Calculated properties

MS1 predicts that In4Se3S (space group R3m) (remark: doubtful: it includes the strain energy of another functional's geometry) has a formation energy of -0.52 eV/atom. r²SCAN+rVV10 predicts that CdHgSTe (space group Pmm2) (ε_biax = -0.8% in the (001) plane) (remark: doubtful: the gap is so narrow that the bands may be crossed or inverted) has a theoretical band gap of 0.05 eV. PET-OMat-S (machine-learned potential) predicts that NiBi₂ (space group C2/m) (under uniaxial strain of +2.4% in the [001] direction) (remark: without LO-TO splitting) has a highest zone-center phonon frequency of 202 cm-1. DFT-HSE06 predicts that Sr₂AuP (space group Fm3̄m) has a theoretical band gap of 0.96 eV. r²SCAN+SOC predicts that Na₂SrPbCl₆ (space group R3) has a formation energy of -2.05 eV/atom. DFT-r2SCAN predicts that YVOSe₂ (space group C2/m) (external pressure of 10 GPa) has a longest distance from V to its first shell of neighbours of 2.491 Å and a change in volume of -8.642 %. r²SCAN+D3(BJ) gives InH₃ (indium trihydride) (space group Immm) a formation energy of 0.37 eV/atom. WC gives Ga₃Al₂PAs₄ (space group R3m) (remark: doubtful: it includes the strain energy of another functional's geometry) a formation energy of -0.40 eV/atom. PET-OMat-S (machine-learned potential) predicts that Ga2S2Se (space group Cc) (-3% biaxial strain in the (001) plane, other dimensions held) has a lowest optical phonon at the zone centre (negative if imaginary) of 61.54 cm⁻¹. DFT-HSE06 predicts that ZrPd3Au2 (space group Cmmm) (-1% biaxial strain in the (001) plane) has a density of states within about 0.2 eV of the Fermi level of 0.283 states/eV per atom, an energy relative to the unstrained cell of 2.259 meV/atom and a mean in-plane stress, positive in tension of -2.247 GPa. DFT-r2SCAN predicts that GeSi₄C₄Sn (space group P3m1) (remark: without LO-TO splitting) has a highest zone-center phonon frequency of 868 cm-1. r²SCAN+rVV10 gives TiSSe (space group Pmn2₁) a density of states within about 0.4 eV of the Fermi level of 0.248 states/eV per atom. In experiments on unstrained GeO2 (rutile, P42/mnm), the band gap is 4.68 eV (10 K, optical absorption). DFT-HSE06 gives rutile germanium dioxide (space group P4₂/mnm) (+1.5% shear, axes [001] and [110]) a theoretical smallest direct gap of 3.819 eV, an energy relative to the unstrained cell of 1.030 meV/atom and a shear stress of 2.373 GPa. SevenNet-l3i5+D3(BJ) (machine-learned potential) predicts that InAlS₃ (space group Cmc2₁) (remark: without LO-TO splitting) has a highest zone-center phonon frequency of 457 cm-1. rVV10 predicts that WPt₃S₈ (space group P3̄m1) has a volume of 19.4 Å³/atom. HISS gives Ba2LaRuO6 (space group R-3) (remark: not the ground state) a lowest optical phonon at the zone centre (negative if imaginary) of 34.60 cm⁻¹.